Computed values

r²SCAN+SOC gives perovskite RbCuF3 [I4/mcm] a density of states N(E) averaged over approximately E_F ± 0.2 eV of 0.260 states/eV per atom.
DFT-r2SCAN predicts that Ba5Zn4Ga [P4/mmm] has a volume of 33.9 Å^3/atom.
DFT-r2SCAN predicts that TaTi2W4Cr [C2/m] has a lattice constant a of 7.768 Å, a b-axis lattice constant of 4.472 Å, a c-axis lattice parameter of 7.649 Å, a crystal density of 14.13 g/cm3, a mean nearest-neighbour distance of 2.645 Å and an average distance d_avg from Ti to the 14 nearest atoms of 2.926 Å.
DFT (LDA) gives a neutral As vacancy (site 1 of 4) in GaAl7As4Sb4 [R3m] (48-atom cell, from the pure elements) (remark: doubtful: it includes the strain energy of another functional's geometry) an energy of formation of 4.07 eV.
B3LYP predicts that Al substituting for Ga (site 8 of 8) in Ga8As7Sb [P3m1] (4.17% Al) (remark: doubtful: the cell isn't fully relaxed) has a computed widest band gap in the vicinity of the Fermi level of 0.437 eV and a computed energy gap between occupied and unoccupied states of 0.437 eV.
PBEsol+DMFT predicts that the SrRuPb2O6(001) surface [P21/c] (8.3 Å film) has a largest long-lived d-shell local moment in the paramagnetic state of 0.927 μ_B, a maximum equal-time d-shell moment of 1.813 μ_B and a quasiparticle mass enhancement factor m*/m_b of 2.062.
DFT-PBEsol gives the α-OsP4(010) surface (4.7 Å film) a γ_surf of 1.66 J/m^2.
DFT-r2SCAN predicts that a neutral Pd vacancy in Ca2PdCuAl4 [Amm2] (32-atom cell) has a mean radial shift ⟨Δr⟩ of the defect's first neighbours (negative if inward) of -0.035 Å and a maximum displacement of a host atom from its unrelaxed position of 0.186 Å.
HISS predicts that the CuClI(100) surface [P-1] (12.1 Å film) (remark: doubtful: it includes the strain energy of another functional's geometry) has a γ_surf of 0.28 J/m^2.
DFT-HSE06 gives the neutral Au self-interstitial in Ca2Pt3AuGe4 [P-4m2] (30-atom cell) a density of states N(E) averaged over approximately E_F ± 0.4 eV of 0.326 states/eV per atom.
DFT-r2SCAN gives a neutral N interstitial in CaAg3Ga2 [P6/mmm] (36-atom cell) a maximum displacement of a host atom from its unrelaxed position of 0.310 Å.
DFT-r2SCAN predicts that a substitutional Y impurity at the Hf site (4-fold site) in Hf6PdAs2 [P31m] (1 in 18) has a substitution energy E_sub of 0.56 eV.
DFT-r2SCAN gives a substitutional Mo impurity at the Sc site in Sc2SbSe [R-3m] (1 in 14) a density of states N(E) averaged over approximately E_F ± 0.4 eV of 0.441 states/eV per atom.
r²SCAN+rVV10 gives a neutral N vacancy in Y2NCl3 [Pbcn] (24-atom cell) a net spin magnetization integrated over the cell of 1 μ_B and a largest atomic spin magnetic moment of 0.102 μ_B.
DFT-HSE06 predicts that a substitutional Cu impurity at the Mg site in Mg2PdZn5 [I4/mmm] (1 in 8) (remark: doubtful: the k-mesh, or the interpolation on it, may be too coarse) has a substitution energy E_sub of 0.04 eV.
DFT-HSE06 gives Cd3Zn2Se5 [Cm] a computed electronic band gap of 1.72 eV. When Cd0.6Zn0.4Se (alloy, hexagonal wurtzite, P63mc) is measured, the band gap is 2.2 eV (film, 300 K, optical transmission).
r²SCAN+SOC predicts that a neutral Nb vacancy (site 3 of 3) in Nb3VN4 [P3m1] (32-atom cell) has a density of states N(E) averaged over approximately E_F ± 0.4 eV of 0.511 states/eV per atom.
DFT-PBEsol gives a neutral S vacancy (site 5 of 6) in a sheet of Sb3AsS6 (40-atom cell, from the pure elements) an energy of formation of 1.27 eV.
MACE-MPA-0 (machine-learned potential) predicts that a substitutional Cr impurity at the W site in TiWCo3Al3 [P-4m2] (1 in 4) has a substitution energy E_sub of 0.10 eV.
r²SCAN+rVV10+SOC gives BaCaS2 [P63/mmc] a volume of 27.1 Å^3/atom.
DFT-PBEsol gives InPd2SbBi [C2/m] a K_0 of 94 GPa.
rVV10 predicts that a two-dimensional crystal of ZrVTe4 [P2/m] (2 layers) (remark: doubtful) has a density of states N(E) averaged over approximately E_F ± 0.2 eV of 0.569 states/eV per atom and a DOS spin polarization near E_F of 62.09 %.
DFT-PBEsol gives the Fe3Al2Ge(10-10) surface [P63/mmc] (12.6 Å film) a net magnetic moment μ of 0.78 μB/atom.
DFT-HSE06 predicts that the Ti3Ru2Pt(110) surface [P4/mmm] (6.6 Å film) has a density of states N(E) averaged over approximately E_F ± 0.2 eV of 0.426 states/eV per atom.